Simulation summary

Task: estimate the PET-OMat-S (machine-learned potential) result for MnFe2Co2 (space group C2/m, No. 12).
Answer: shear modulus (VRH average) 83.38 GPa, Young's modulus (Voigt–Reuss–Hill average) 208.1 GPa, Hill-averaged Poisson ratio 0.248, longitudinal acoustic velocity (polycrystalline average) 5.511 km s⁻¹, transverse elastic wave velocity in the polycrystal 3.192 km s⁻¹ and Debye temperature from elastic constants 466.7 K

When FePt (P4/mmm) is measured, the net moment is 1.7 μB/atom.
Task: estimate the PBE result for L10 iron platinum.
Answer: net magnetization 1.6 μB/atom

Experimentally, ZrO2 (tetragonal, P42/nmc) has a mean surface energy of 0.9 J/m² (nanostructure, surface enthalpy, nanocrystalline samples, area from XRD crystallite size, oxide melt solution calorimetry).
Task: estimate the RPBE result for the (100) surface of t-zirconium oxide (t_film = 9.0 Å) (remark: doubtful: it includes the strain energy of another functional's geometry).
Answer: γ_surf 1.3 J/m^2

Q: What does PBEsol give for Sn2GeSi3N8 (space group Pm, No. 6)?
A: The cell parameter a is 7.921 angstrom, the unit-cell parameter b is 3.099 angstrom, the c-axis length is 7.982 angstrom, the ρ_calc is 4.825 g/cc, the mean NN distance is 1.801 angstrom and the β (conventional cell) is 117.2 degrees.

Q: What does PBEsol give for neutral V(Ge) (site 4 of 7) in Ge7Si5 (space group P3m1, No. 156) (supercell size: 48 atoms)?
A: The theoretical highest occupied to lowest unoccupied eigenvalue gap is 0.000 eV.

Q: What does r2SCAN give for the (100) surface of InBiGaAlSb4 (space group I-4, No. 82) (t_film = 6.4 Å)?
A: The electron affinity (EA) is 4.1 eV.

Task: estimate the PBE result for the (111) surface of L12 Fe3Pd (t_film = 6.5 Å).
Answer: net magnetization 2.2 μB/atom

Task: estimate the EAM (force field) result for the (10-10) surface of AlCu (space group R-3m, No. 166) (t_film = 4.0 Å).
Answer: γ_surf 1.4 J/m^2